Calculated properties

Compound, Symmetry, Method, Remark, Bulk over shear modulus, Longitudinal sound speed [km/s], Transverse sound speed [km/s], Mean sound speed [km/s], Debye temperature [K], Minimum lattice thermal conductivity [W/(m K)], experiment
HfTaSe4, "C2/m, monoclinic", r2SCAN+rVV10, "metallic, and in good metals electrons carry most of the heat", 1.40, 3.13, 1.89, 2.09, 217, 0.47, -
RhAl3, "P63/mmc, hexagonal", r2SCAN, "metallic, and in good metals electrons carry most of the heat", 2.16, 6.90, 3.69, 4.13, 496, 1.3, -
CaTi4(AsO4)6, R-3, r2SCAN, -, 1.36, 5.74, 3.50, 3.87, 479, 1.2, -
SrY2O4, Pnma, r2SCAN, -, 1.77, 6.31, 3.58, 3.98, 485, 1.3, "longitudinal speed of sound = 6.175 km/s (polycrystal, 99% dense, ultrasonic pulse-echo), transverse speed of sound = 3.479 km/s (polycrystal, 99% dense, ultrasonic pulse-echo), Debye temperature = 471 K (ceramic, from elastic constants, 98.8% dense, sound velocity)"
La4CoCu, "P21/m, monoclinic", r2SCAN, "metallic, and in good metals electrons carry most of the heat", 2.53, 2.77, 1.41, 1.58, 154, 0.33, -
BiB3O6, "Pca21, orthorhombic", r2SCAN, -, 1.29, 6.90, 4.26, 4.69, 676, 2.0, -
CuAlBr4, "P-42c, tetragonal", r2SCAN+rVV10, -, 1.88, 2.76, 1.54, 1.71, 168, 0.35, -
Sr3In2P4, "Pnnm, orthorhombic", r2SCAN+rVV10, -, 1.54, 4.64, 2.74, 3.04, 303, 0.63, -
ScZrGa2, "Amm2, orthorhombic", r2SCAN, "metallic, and in good metals electrons carry most of the heat", 1.61, 5.65, 3.29, 3.65, 403, 0.94, -
ordered Sr0.5Ca0.5Y2S4, "R3m, rhombohedral", r2SCAN+rVV10, -, 4.03, 5.05, 2.18, 2.46, 243, 0.58, -
TaMnCoAl, "F-43m, cubic", r2SCAN, -, 1.57, 6.37, 3.74, 4.15, 527, 1.4, -
Y2ZnAs, "Amm2, orthorhombic", r2SCAN, "metallic, and in good metals electrons carry most of the heat", 1.52, 5.04, 2.99, 3.31, 347, 0.76, -